First-principles data

| crystal | symmetry | case | method | result | experimental value |
|---|---|---|---|---|---|
| ZrFe4P2 | P42/mnm | - | r2SCAN | density 6.96 g/cm³; energy above competing phases -7 meV/atom; cohesive energy 5.06 eV/atom; states at Fermi level 0.54 per eV per atom | - |
| Cu₂SnSeS₂ | Cc | - | HSE06 | volume 21.4 Å³/atom | - |
| Ga4V2O9 | P-3c1 | - | r2SCAN+U | free path beyond which half of the heat is carried at 300 K by the Boltzmann equation in r2SCAN+U 22.0 nm; share of the heat-carrying phonons' scattering that is by four-phonon collisions at 300 K by the Boltzmann equation in r2SCAN+U 5.1 % | - |
| Ni₅Ru₂ | C2/c | (010) surface | r2SCAN | work function 4.75 eV | - |
| Ag2Ga2SeS3 | C2 | - | HSE06 | volume 22.6 Å³/atom | - |
| Cu7Zn9 | Pm-3m | - | r2SCAN | formation energy -0.09 eV/atom | - |
| Ba₂GeAs₂ | P2₁/c | - | r2SCAN | electronic permittivity by r2SCAN 9.98 | - |
| Nb3Mo3Al2 | R32 | - | phonons alone in r2SCAN, at 300 K | mean free path of electrons at 300 K in r2SCAN 1.4 nm | - |
| ZrSnTe | I4/mmm | - | r2SCAN+rVV10 | density 6.44 g/cm³; energy above competing phases 135 meV/atom; cohesive energy 4.68 eV/atom; states at Fermi level 0.28 per eV per atom | ZrSnTe (tetragonal, P4/nmm): density 7.826 g/cm³ (calculated from X-ray cell) |
| Cs₂PbO₃ | Cmcm | - | r2SCAN | formation energy -1.35 eV/atom | - |
| Fe₅Al₂Si | I4/mmm | (100) surface | r2SCAN | surface energy 1.87 J/m2 | - |
| Cu2MnTe3 | Imm2 | (301) surface | r2SCAN | surface energy 0.22 J/m2 | - |
| YSi₃ | I4/mmm | - | r2SCAN | bulk modulus 93 GPa | - |
| Cu₂HgSiTe₂Se₂ | Fmm2 | - | HSE06 | calculated least direct gap 0.86 eV | - |
| Gd₆FeBi₂ | P6̄2m | (0001) surface | r2SCAN | surface energy 1.03 J/m2 | - |
| GaCrTeO₆ | P4₂nm | - | Boltzmann equation in r2SCAN+U | share of the lattice thermal conductivity that is tunnelling between modes at 300 K by the Boltzmann equation in r2SCAN+U 1.14 %; mean width of the phonons, as a share of their frequency, at 300 K by the Boltzmann equation in r2SCAN+U 0.77 % | - |
| Sr3BiN | Pm-3m | (110) surface | r2SCAN+rVV10 | ionization energy 1.89 eV | - |
| AgInTe2 | I-42d | - | phonons at Γ and the response to a field (r2SCAN+rVV10) | static permittivity, as AMSET was given it 12.1; polar phonon's effective energy 20 meV | - |
| BiSn3Te4 | R-3m | (01-12) surface | r2SCAN+rVV10 | surface energy 0.33 J/m2 | - |
| YSb₃S₆ | P2₁/m | - | phonons at Γ and the response to a field (r2SCAN+rVV10) | static permittivity, as AMSET was given it 36.0; polar phonon's effective energy 24 meV | - |
| Rb₂Cd₂Si₂O₇ | P3̄1m | - | HSE06 | calculated least direct gap 4.80 eV | - |
| LaGeBi | Cmcm | - | LDA | bulk modulus 68 GPa | - |
| rock-salt SrO | Fm-3m | - | DD-RSH-CAM with spin-orbit coupling | calculated excess of the least direct gap over the band gap by DD-RSH-CAM 0.07 eV | - |
| Ca₇Ge₃N₂ | Cmmm | (110) surface | r2SCAN | surface energy 0.67 J/m2 | - |
| BaAlO(BO₃) | Cccm | - | Boltzmann equation in the hybrid HSE06 | share of the lattice thermal conductivity that is tunnelling between modes at 300 K by the Boltzmann equation in HSE06 11.41 %; ratio of the best direction's lattice thermal conductivity to the worst's at 300 K by the Boltzmann equation in HSE06 2.81; lattice thermal conductivity in HSE06 at 300 K in the worst direction 1.34 W/(m K); mean width of the phonons, as a share of their frequency, at 300 K by the Boltzmann equation in HSE06 2.58 %; mean lattice thermal conductivity at 300 K by the Boltzmann equation in HSE06 2.50 W/(m K) | - |
| Cu₂SiTe₂Se | Cmc2₁ | - | r2SCAN+rVV10 | shear modulus 29 GPa; Young's modulus 75 GPa | - |
| K₂PtAs₂ | Cmcm | (110) surface | r2SCAN | ionization energy 1.58 eV | - |
| Be₂Si₂Sb₃P | C2 | - | r2SCAN+rVV10 | largest acousto-optic figure of merit for longitudinal sound 18.66 10⁻¹⁵ s³/kg; largest Brillouin figure n⁷p²/ρv 233 10⁻⁹ m² s/kg; change of the mean refractive index with pressure -4.71 10⁻³ per GPa; largest stress-optic coefficient 28.02 per TPa | - |
| CuGaTeS | Cc | (010) surface | r2SCAN+rVV10 | ionization energy 5.21 eV | - |
| Tl₂TeS₃ | Pnma | - | r2SCAN | volume 28.8 Å³/atom | volume 27.41 Å³/atom (293 K, diffraction) |
| Ta₈Ir | R3̄ | (0001) surface | r2SCAN+rVV10 | work function 3.86 eV | - |
| ZnBe₂S₃ | Fdd2 | - | BSE on r2SCAN | linear dichroism of the Be K edge 5.25 Mb; depth of the Be K edge's first peak under the conduction band by the Bethe-Salpeter equation 0.5 eV | - |